First-principles data

MnFe2O2F4 in P42/mnm
functional: r²SCAN+U
average volume per atom: 11.5 A^3/atom

cubic barium zirconate in #221
functional: PBE0
average volume per atom: 14.7 A^3/atom
experiment: volume 14.73 Å³/atom (diffraction)

SrMnCrO4 in P21/m
functional: DFT-r2SCAN
volumetric mass density: 4.81 g/cm³
crystal binding energy relative to isolated atoms: 5.38 eV atom⁻¹

Li1 Rb1 S4 Y2 in #166
functional: r²SCAN+rVV10
average volume per atom: 23.5 A^3/atom

pyrite-type magnesium ditelluride in #205
functional: DFT-PBE
volumetric mass density: 5.17 g/cm³
energy relative to competing phases: 7 meV atom⁻¹
crystal binding energy relative to isolated atoms: 2.69 eV atom⁻¹

O8 Pb2 Si2 Th1 in #143
functional: DD-r²SCANH with spin-orbit coupling
DD-r²SCANH direct–fundamental gap difference Eg,dir − Eg: 0.15 eV

Pt1 Rb6 S2 in #71
functional: r²SCAN+rVV10
formation enthalpy: -0.81 eV atom⁻¹

KNaCu2O4 in P21/m
functional: r²SCAN+rVV10
formation enthalpy: -1.15 eV atom⁻¹